DFT results

At the DFT-r2SCAN level, B2 CuGd shows an average volume per atom of 21.2 Å3/atom. In the lab, CuGd (Pm-3m) shows a volume of 21.47 Å³/atom (diffraction). At the DFT-r2SCAN level, CuV4Ge2As in I4/mcm, #140 shows an average volume per atom of 14.0 Å3/atom. According to DFT-r2SCAN, Ca3Pr3Mg4Pd12 in R3m has an average volume per atom of 20.7 Å3/atom. According to DFT-PBE, SrRh2Ge2 in I4/mmm has an average volume per atom of 19.4 Å3/atom. At the DFT-r2SCAN level, Au4Mn in I4/m, #87 shows an average volume per atom of 17.1 Å3/atom. According to r2SCAN+rVV10, CdCs2Br6 in P21/c, #14 has an average volume per atom of 37.4 Å3/atom. At the DFT-PBEsol level, B2 RuSi shows an average volume per atom of 12.3 Å3/atom. According to r2SCAN+rVV10, AlSbO4 in R32 has an average volume per atom of 19.8 Å3/atom. According to DFT-r2SCAN, RhYSi3 in I4mm, #107 has an average volume per atom of 16.9 Å3/atom. According to DFT-r2SCAN, Cu3Sc in I4/mmm, #139 has an average volume per atom of 13.9 Å3/atom. At the DFT-r2SCAN level, Ga2Pd2Ba in P4/nmm, #129 shows an average volume per atom of 21.3 Å3/atom. At the r2SCAN+rVV10 level, NbAu3Se4 in P-43m, #215 shows an average volume per atom of 27.0 Å3/atom. According to r2SCAN+U, Ga2Co2Bi2O9 in Pbam, #55 has an average volume per atom of 12.2 Å3/atom. According to DFT-PBE, Ir2LuCa in Fm-3m, #225 has an average volume per atom of 19.2 Å3/atom. At the HSE06+D3 level, Al4GeAs2I2 in C2221, #20 shows an average volume per atom of 26.7 Å3/atom. According to r2SCAN+rVV10, Te2O3F2 in P-1, #2 has an average volume per atom of 14.2 Å3/atom. According to DFT-PBE, Rb3Ba5Au10Sn2 in R-3m has an average volume per atom of 36.5 Å3/atom. At the DFT-HSE06 level, CuP3 in I-42d shows an average volume per atom of 17.2 Å3/atom. At the DFT-r2SCAN level, Pd2Ca5Ge in Ima2, #46 shows an average volume per atom of 26.8 Å3/atom. According to DFT-r2SCAN, Be3Li2S4 in P-4m2, #115 has an average volume per atom of 14.1 Å3/atom. According to DFT-PBEsol, NaAcS2 in I41/amd has an average volume per atom of 27.0 Å3/atom. According to DFT-r2SCAN, Na5N3Cl4 in C2/m, #12 has an average volume per atom of 19.8 Å3/atom. According to DFT-PBEsol, Os2TaEr in P4/mmm, #123 has an average volume per atom of 17.1 Å3/atom. According to DFT-r2SCAN, V4Rh3InO16 in P2/m, #10 has an average volume per atom of 12.3 Å3/atom.